Simulation summary

Cd₂ZnSSe₂ in Cm, no. 8 was studied in HSE06@PBE (remark: doubtful: the k-mesh, or the interpolation on it, may be too coarse), where its calculated direct band gap equals 1.654 eV. Cd₅HgTe₆ in C2/m, no. 12 (at 2 GPa) was studied in LAK (remark: doubtful), where its mean density of states in a window of roughly ±0.4 eV centred on E_F equals 0.167 states/eV per atom. ZrHf₂SSe₅ in P3m1, no. 156 (-0.5% [0001] uniaxial strain) was studied in r²SCAN+rVV10, where its E(ε) − E(0) equals 0.073 meV/atom and its uniaxial stress (tension positive) equals -0.187 GPa. Measurements on unstrained TiCu (B11, P4/nmm) find a = 3.12, c = 5.92 Å. Measurements on unstrained TiCu (amorphous) find a density of 6.25 g/cm³. Within PBEsol, B11 TiCu ((100) in-plane biaxial strain of +0.5%) is found to have a c of 5.872 Å, a ρ of 6.643 g cm⁻³, a mean nearest-neighbour (NN) spacing of 2.571 Å, a shortest Ti nearest-neighbour distance of 2.612 Å, a first-shell Ti bond distance (max.) of 3.142 Å and a strain perpendicular to the (100) plane of -0.620 %. Within SevenNet-0 (machine-learned potential), Mg₄SnSiO₈ in C2/m, no. 12 is found to have a formation energy from the elements of -2.48 eV atom⁻¹. In the lab, unstrained CaIrO3 (Cmcm) shows a saturation moment per atom of 0.008 μB (polycrystal, 5 K, SQUID magnetometry). post-perovskite calcium iridate ((001) in-plane biaxial strain of -0.5%) was studied in PBE, where its net magnetization equals 0.15 μB per atom. Within LDA, Pb2TiVS6 in Pmm2 (+0.8% biaxial strain in the (001) plane) is found to have an a of 4.658 Å, a b of 9.244 Å, a c of 4.887 Å, a ρ of 5.567 g cm⁻³, a mean nearest-neighbour (NN) spacing of 2.347 Å and a shortest V nearest-neighbour distance of 2.055 Å. Pb2SnTiO6 in R3m (+1% biaxial strain in the (0001) plane) was studied in PBE, where its E(ε) − E(0) equals 2.092 meV/atom and its average of the two in-plane principal stresses (tension taken as positive) equals 2.726 GPa. ordered Sn₀.₅Ge₀.₅ in P6₃mc, no. 186 (+1.2% [0001] uniaxial strain) was studied in GFN1-xTB (tight binding) (remark: without LO-TO splitting), where its highest Γ-point phonon frequency equals 234 cm⁻¹. As measured, BiSI (Pnma) has a = 8.46, b = 4.14, c = 10.15 Å (diffraction, on the paper's own axes). As measured, unstrained BiSI (Pnma) has a density of 6.87 g/cm³ (298 K, X-ray). Within PBE+D3(BJ), demicheleite-(I) (bismuth sulfide iodide) in Pnma, no. 62 (+1.5% [010] uniaxial strain) is found to have an a of 8.437 Å, a b of 4.220 Å, a c of 10.08 Å, a ρ of 6.807 g cm⁻³, a mean nearest-neighbour (NN) spacing of 2.819 Å and a shortest I nearest-neighbour distance of 3.221 Å. Within PBEsol, Ta2Nb2ZrMoN6 in P-6 (on the lattice of Ta2Nb2VMoN6) is found to have a mean density of states in a window of roughly ±0.4 eV centred on E_F of 0.121 states/eV per atom. Within rev-vdW-DF2, AlB5N6 in Amm2 is found to have an a of 6.642 Å, a b of 2.595 Å, a c of 13.78 Å, a ρ of 2.309 g cm⁻³, a mean nearest-neighbour (NN) spacing of 1.477 Å and a shortest Al nearest-neighbour distance of 1.673 Å.